Simulation summary

* AuAlOSe (P4/nmm, tetragonal): OFR2 density of states within about 0.2 eV of the Fermi level 0.189 states/eV per atom
* NiAuAg4 (P4/mmm, tetragonal): r2SCAN meta-GGA formation energy 0.35 eV/atom
* Fe12NiPd3 (Pm-3m, cubic), on the lattice of Fe12Co3Ni: DFT (PBEsol) magnetic moment 2.03 μB/atom
* V4AgAuS8 (Cm): r2SCAN meta-GGA lattice constant a 6.415 Å, lattice constant b 15.06 Å, lattice constant c 6.397 Å, density 4.746 g/cm³, mean distance to the nearest neighbour 2.325 Å, β of the conventional cell 120.0 °
* Ca8Rh (Fm-3m, cubic): r2SCAN meta-GGA computed band gap 0.00 eV
* CoB (P-6m2, hexagonal), on the lattice of RuB: DFT-LDA density of states within about 0.2 eV of the Fermi level 0.766 states/eV per atom, mean Fermi velocity 2.494 10⁵ m/s, largest spin moment on one atom 0.000 μB
* hexagonal WC: rSCAN volume 10.4 Å³/atom [lab value: volume 10.38 Å³/atom (diffraction)]
* UPdAs2 (P4/nmm): MACE-MPA-0 (machine-learned potential) volume 19.4 Å³/atom